{"formula": "Cs2AgIrO5", "sg": "Fmm2", "xc": "DFT-r2SCAN", "formation energy [eV/atom]": -0.96}
{"formula": "Heusler Ni2HfGa", "xc": "DFT-r2SCAN", "formation energy [eV/atom]": -0.55}
{"formula": "BaSnTeO6", "sg": "P312, no. 149", "xc": "DFT-PBE", "net spin moment [μ_B/atom]": 0.00}
{"formula": "LaFeNiGe2", "sg": "I-4m2, no. 119", "xc": "DFT-r2SCAN", "formation energy [eV/atom]": -0.57}
{"formula": "SnS", "sg": "Ama2", "xc": "r²SCAN+rVV10", "mass per unit volume [g/cm^3]": 5.13, "E_compound − E_competing phases [meV/atom]": 19, "cohesive energy (E_coh) [eV/atom]": 3.77, "measured": "SnS (Pnma): cohesive energy = 682 kJ/mol (heats of formation); SnS (orthorhombic, Pnma): density = 5.22 g/cm³ (298 K)"}
{"formula": "CsSrAs", "sg": "P4/nmm, no. 129", "xc": "the RPA on formation and cohesion (on PBEsol's orbitals)", "cohesive energy in the random-phase approximation [eV/atom]": 2.61, "E_f (RPA) [eV/atom]": -0.95}
{"formula": "LuCu3BeS4", "sg": "Cc", "xc": "DFT-HSE06", "theoretical E_gap [eV]": 2.59}
{"formula": "TlMgPS4", "sg": "C2/m", "xc": "r²SCAN+rVV10", "net spin moment [μ_B/atom]": 0.00}
{"formula": "KNpTe2", "sg": "R-3m, no. 166", "xc": "DFT-PBE", "formation energy [eV/atom]": -0.93}
{"formula": "sodium metathioantimonite (NaSbS2)", "sg": "C2, no. 5", "xc": "DFT-r2SCAN", "mass per unit volume [g/cm^3]": 3.60, "E_compound − E_competing phases [meV/atom]": 9, "cohesive energy (E_coh) [eV/atom]": 3.18, "measured": "NaSbS2 (β, NaCl type, high-temperature modification, Fm-3m): density = 3.54 g/cm³ (directly measured, not X-ray density)"}
{"formula": "CrVO4-type VPO4", "sg": "Cmcm", "xc": "r²SCAN+U+rVV10", "volume [Å^3/atom]": 10.6, "measured": "volume = 10.65 Å³/atom (diffraction)"}
{"formula": "NaNi2TeO6", "sg": "C2, no. 5", "xc": "DFT-r2SCAN", "maximum local magnetic moment [μB]": 1.63, "net magnetization [T]": 0.00, "energy of the lowest non-ferromagnetic order relative to the ferromagnetic state [meV per magnetic atom]": -3}
{"formula": "Fe8Co2Be5Si5", "sg": "I4/m", "case": "no spin", "xc": "DFT-r2SCAN", "formation energy [eV/atom]": -0.21}
{"formula": "β-LiAsSe2", "xc": "rev-vdW-DF2", "mass per unit volume [g/cm^3]": 4.62, "E_compound − E_competing phases [meV/atom]": -14}
{"formula": "MnIrPt", "sg": "I4mm, no. 107", "xc": "DFT-r2SCAN", "net spin moment [μ_B/atom]": 0.00}
{"formula": "CsMn2V2O7Cl", "sg": "Pma2", "xc": "r²SCAN+U", "mass per unit volume [g/cm^3]": 3.72, "E_compound − E_competing phases [meV/atom]": 3}
{"formula": "Rh4SbTe7", "sg": "R3, no. 146", "xc": "DFT-r2SCAN", "volume [Å^3/atom]": 22.8}
{"formula": "Ca2V2O7", "sg": "C2/m", "xc": "DFT-r2SCAN", "bulk modulus [GPa]": 79}
{"formula": "stannous iodide (SnI2)", "sg": "C2/m, no. 12", "xc": "r²SCAN+rVV10", "net spin moment [μ_B/atom]": 0.00}
{"formula": "Na2(OH)2·H2O", "sg": "Cm", "xc": "r²SCAN+D3", "theoretical E_gap [eV]": 4.75}
{"formula": "K2Mn3F12", "sg": "C222, no. 21", "xc": "r²SCAN+U", "net spin moment [μ_B/atom]": 0.65}
{"formula": "BaAgBi", "sg": "P6_3/mmc, no. 194", "xc": "r²SCAN+rVV10", "formation energy [eV/atom]": -0.79}
{"formula": "ReFeP", "sg": "P-62m", "xc": "DFT-r2SCAN", "maximum local magnetic moment [μB]": 1.18, "net magnetization [T]": 0.00, "modulus of the electron spin polarization P(E_F) [%]": 0.0, "energy of the lowest non-ferromagnetic order relative to the ferromagnetic state [meV per magnetic atom]": -40}
{"formula": "Eu3PI3", "sg": "P2_1/m, no. 11", "xc": "r²SCAN+rVV10", "remark": "the magnetic order is undecided", "maximum local magnetic moment [μB]": 6.85, "net magnetization [T]": 0.98, "modulus of the electron spin polarization P(E_F) [%]": 100, "energy of the lowest non-ferromagnetic order relative to the ferromagnetic state [meV per magnetic atom]": 2}